Simulation summary

When C$_{10}$H$_{9}$BrClNO$_{2}$ [#4] (at 4 GPa) is calculated with rVV10, the volume is 9.1 Å³/atom. In the lab, C10H9BrClNO2 (P21) at ambient pressure shows a volume of 10.69 Å³/atom (110 K, diffraction).
We ran MACE-MPA-0 (machine-learned potential) on InGa$_{3}$As$_{3}$Bi [#160] and found that its lowest optical phonon at the zone centre (negative if imaginary) is 23.70 cm⁻¹.
We ran PET-MAD-S 1.6 (machine-learned potential) on SnNi$_{2}$La$_{2}$SiAs$_{2}$ [#99] ((001) plane strained biaxially by -0.5%) and found that its volume is 21.1 Å³/atom.
We ran MS1 on Pd$_{8}$Ru [#139] and found that its volume is 14.6 Å³/atom.
When PbS [#186] is calculated with GLLB-SC, the hole mass (harmonic mean over directions) is 0.510 m_e. When PbS (Fm-3m) is measured, the hole mass is 0.1 m_e.
When Sn$_{2}$CuZnO$_{6}$ [#146] is calculated with DFT (r2SCAN), the density of states within about 0.2 eV of the Fermi level is 0.462 states/eV per atom, the spin polarisation near the Fermi level is -100 % and the largest spin moment on one atom is 0.654 μB.
When AgCu$_{3}$ [#25] is calculated with DFT-PBEsol, the formation energy is 0.10 eV/atom.
We ran r2SCAN-L on D019 InTi$_{3}$ [#194] (-0.5% uniaxial deformation along [1-100]) and found that its density of states within about 0.2 eV of the Fermi level is 0.942 states/eV per atom.
When B20 CrGe ((001) plane strained biaxially by -1%) is calculated with rSCAN (remark: doubtful), the volume is 13.7 Å³/atom.
When Hg$_{2}$Ge$_{2}$SeO [#11] is calculated with DFT-PBEsol, the density is 7.642 g/cm³, the mean distance to the nearest neighbour is 2.413 Å, the lattice constant a is 6.462 Å, the lattice constant b is 5.348 Å, the lattice constant c is 8.065 Å and the β of the conventional cell is 90.04 °.
We ran HSE06+D3 on InBrI$_{2}$ [#2] (at 4 GPa) and found that its computed band gap is 1.61 eV.
We ran HSE06+D3 on PbH4 [C2/c] and found that its shortest distance from Pb to its first shell of neighbours is 1.749 Å and its longest distance from Pb to its first shell of neighbours is 1.751 Å.
We ran hybrid DFT (HSE06) on CdLiSeH [#166] (constrained to the LiZnSeH lattice) and found that its electron effective mass is 0.40 m_e.
When CuAg$_{3}$Se$_{2}$ [#155] is calculated with SevenNet-l3i5 (machine-learned potential), the volume is 22.0 Å³/atom.
We ran DFT (r2SCAN) on Pb$_{5}$Zn$_{2}$S$_{5}$Se$_{2}$ [#8] and found that its mean distance from the Zn site to its 6 nearest neighbours is 2.850 Å.
We ran SevenNet-l3i5 (machine-learned potential) on V2IrNi2Si4 [P3m1] (-1% uniaxial strain along [0001]) and found that its volume is 14.2 Å³/atom.